Task: estimate the GGA-PBEsol result for tetragonal InAu in P4/mmm (optimized from a Cmmm geometry).
Answer: single-crystal elastic constant C33 140.4 GPa, single-crystal elastic constant C44 19.15 GPa, Hill-averaged Poisson ratio 0.421, longitudinal sound speed in the polycrystalline material 3.123 km s⁻¹, isotropic aggregate VS 1.152 km s⁻¹ and Debye temperature from elastic constants 143.2 K

Q: What does GGA-PBE give for GeCO4 in P4/nbm?
A: The average volume per atom is 8.1 Å³/atom.

Task: estimate the PET-OMat-S (machine-learned potential) result for WZ aluminum arsenide (biaxially strained by +2.4% in the (10-10) plane).
Answer: average volume per atom 24.4 Å³/atom
In experiments on unstrained AlAs (F-43m), the volume is 22.67 Å³/atom (diffraction).

Task: estimate the GGA-PBEsol result for rhombohedral Bi2LiKO6 in R32 (at p = 9 GPa).
Answer: average volume per atom 12.6 Å³/atom

Task: estimate the r²SCAN result for monoclinic Ni3GeSi2 in Pm.
Answer: a 5.707 Å, b-axis lattice constant 3.134 Å, c lattice constant 7.988 Å, ρ_calc 7.090 g/cc, average distance from each atom to its closest neighbor 2.327 Å and conventional-cell β 91.47 deg

Task: estimate the GGA-PBEsol result for a 2D sheet of germanium monoselenide (GeSe).
Answer: a 3.943 Å, b-axis lattice constant 4.046 Å, average distance from each atom to its closest neighbor 2.504 Å, separation of the outermost nuclei along the surface normal 2.653 Å, distance from germanium to the closest atom in its first coordination shell 2.504 Å and longest Ge bond length in the first coordination shell 2.672 Å

Task: estimate the r²SCAN result for trigonal Zn2CdMgS4 in P3m1 (biaxially strained by +1% in the (0001) plane).
Answer: lattice strain perpendicular to the (0001) planes -0.725 %

Task: estimate the PBE+U result for orthorhombic Fe2LuSrO5 in Pmma.
Answer: magnetic moment 0.00 Bohr magnetons per atom

Task: estimate the GGA-PBEsol result for tetragonal CuCaSe2 in P4/mmm (remark: without LO-TO splitting).
Answer: highest optical phonon frequency at Γ 247 cm-1

Task: estimate the PET-OMat-S (machine-learned potential) result for dhcp Mg in P63/mmc (started as P63/mmc).
Answer: single-crystal elastic constant C44 14.58 GPa, Hill-averaged Poisson ratio 0.262, longitudinal sound speed in the polycrystalline material 5.393 km s⁻¹, isotropic aggregate VS 3.063 km s⁻¹ and Debye temperature from elastic constants 357.7 K
Experimentally, Mg (A3, P63/mmc) has a Poisson's ratio of 0.291 (298 K). Experimentally, Mg (phase not stated) has a longitudinal speed of sound of 5.77 km/s (polycrystal, drawn and annealed), a transverse speed of sound of 3.05 km/s (polycrystal, drawn and annealed) and a Debye temperature of 400 K (mostly from low-temperature calorimetry).

Q: What does PBE+U give for hexagonal Ni3FeGd2 in P6_3/mmc?
A: The maximum spin magnetic moment on a single atom is 7.040 Bohr magnetons.

Q: What does PET-MAD-S 1.6 (machine-learned potential) give for TaNb2N3 in I4/mmm?
A: The average volume per atom is 10.9 Å³/atom.

Task: estimate the r²SCAN result for rhombohedral SnAl2BaO6 in R32.
Answer: conduction-band effective mass 0.28 m_0

Q: What does GGA-PBE give for rhombohedral ordered AlAs0.75Sb0.25 in R3m?
A: The average volume per atom is 25.1 Å³/atom.

Task: estimate the PET-OMat-S (machine-learned potential) result for rhombohedral HgNa4As2 in R-3m.
Answer: G_Hill 11.51 GPa, Hill Young's modulus EH 29.17 GPa, single-crystal elastic constant C11 40.22 GPa, single-crystal elastic constant C12 10.10 GPa, single-crystal elastic constant C13 7.71 GPa and single-crystal elastic constant C33 57.66 GPa

Task: estimate the GGA-PBEsol result for monoclinic aluminium tantalate (AlTaO4) in C2/c (biaxially strained by +0.75% in the (001) plane).
Answer: longest Al bond length in the first coordination shell 1.837 Å and lattice strain perpendicular to the (001) planes -0.803 %

Task: estimate the MACE-MPA-0 (machine-learned potential) result for trigonal W2HfCN2 in P-3m1.
Answer: min. optical phonon freq. at Γ (imag. as negative) 54.87 cm-1

Q: What does GGA-PBEsol give for monoclinic AlGaY2As4 in Cm?
A: The average volume per atom is 27.8 Å³/atom.

Task: estimate the r²SCAN result for cubic indium(I) oxide (In2O) in Pn-3m.
Answer: average volume per atom 21.2 Å³/atom

Task: estimate the vdW-DF-cx result for cubic double perovskite WCaSr2O6.
Answer: average volume per atom 14.0 Å³/atom
Measurements on WCaSr2O6 (P21/c) find a volume of 13.84 Å³/atom (293 K, diffraction).

Q: What does PET-MAD-S 1.6 (machine-learned potential) give for monoclinic Nb2Ta2AsP3 in Cm (biaxially strained by +2.4% in the (010) plane)?
A: The average volume per atom is 16.7 Å³/atom.

Q: What does SevenNet-l3i5 (machine-learned potential) give for wurtzite cadmium telluride?
A: The average volume per atom is 36.4 Å³/atom.
When CdTe (F-43m) is measured, the volume is 34.01 Å³/atom (diffraction).

Task: estimate the r²SCAN result for Li3Ni3SiO8 in P2/m.
Answer: magnetic moment 0.07 Bohr magnetons per atom

Q: What does LAK give for rhombohedral PbSiCSn in R3m (remark: doubtful: it includes the strain energy of another functional's geometry)?
A: The formation energy per atom is 0.59 eV/atom.